Na2CuAsS4 (space group I-42m) | PET-OMat-S (machine-learned potential) (remark: without LO-TO splitting) | maximum zone-center phonon frequency (no LO-TO splitting): 366 cm-1
Ca3MgC4N8 (space group R-3m) | PET-OMAD-S (machine-learned potential) | compression modulus: 76 GPa
TaVGa (space group Imma), (100)-plane biaxial strain: +1%, cell clamped out of plane | HSE06 | DOS within ~0.2 eV of EF: 0.497 states/eV per atom | ΔE vs. the undeformed cell: 4.466 meV/atom | average in-plane stress (σxx + σyy)/2 (tensile > 0): 4.592 GPa
Ge2SSe (space group R-3m) | PBEsol | Voigt–Reuss–Hill shear modulus: 51.36 GPa | E_VRH: 123.5 GPa | second-order elastic constant C11: 133.8 GPa | second-order elastic constant C12: 27.99 GPa | second-order elastic constant C13: 46.04 GPa | second-order elastic constant C33: 113.6 GPa
Na2CaMgAs2 (space group P-4m2) | PBEsol (remark: without LO-TO splitting) | maximum zone-center phonon frequency (no LO-TO splitting): 272 cm-1
Ir2Ni4In2BC (space group I4/mmm) | r2SCAN (remark: without LO-TO splitting) | maximum zone-center phonon frequency (no LO-TO splitting): 853 cm-1
Sc3Zr3Ru3Cu2Pt (space group Imm2) | PBEsol | longitudinal wave velocity of the polycrystalline aggregate: 5.001 km s⁻¹ | speed of sound (shear waves, polycrystal): 2.284 km s⁻¹ | Debye temperature (elastic): 299.8 K
MnFe2Co3 (space group P4/mmm), -2.4% biaxial strain in the (110) plane | PBEsol+SOC | theoretical electronic band gap: 0.0 eV
V2Al (space group Fmmm) | r2SCAN+SOC | atomic volume: 14 Å3/atom
Cu2InAlSeS3 (space group P1) | LDA | hole eff. mass (directional harmonic avg.): 0.374 m0
Y3PdAg2 (space group P4/mmm), at p = 0.5 GPa | r2SCAN-L | atomic volume: 23 Å3/atom
B20 CoSi (space group P213) | PBEsol | Voigt–Reuss–Hill shear modulus: 128.2 GPa | E_VRH: 327.0 GPa | second-order elastic constant C11: 407.9 GPa | second-order elastic constant C12: 159.0 GPa | second-order elastic constant C44: 130.8 GPa | ν (Hill average): 0.275; vs lab value: C11 345.3 GPa (single crystal, 300 K), C12 131.3 GPa (single crystal, 300 K), C44 115.9 GPa (single crystal, 300 K)
TiAu2 (space group I4/mmm), under biaxial strain of +1.2% in the (100) plane | r2SCAN (remark: without LO-TO splitting) | maximum zone-center phonon frequency (no LO-TO splitting): 213 cm-1
AgCNS (space group C2/c), at 12 GPa | HSE06 | theoretical smallest direct gap: 3.047 eV
Sn2GeSi (space group C2) | PET-MAD-S 1.6 (machine-learned potential) | heat of formation: 0.1 eV atom⁻¹
LaAgOSe (space group P4/nmm), -2% uniaxial strain parallel to [001] | r2SCAN | atomic volume: 20 Å3/atom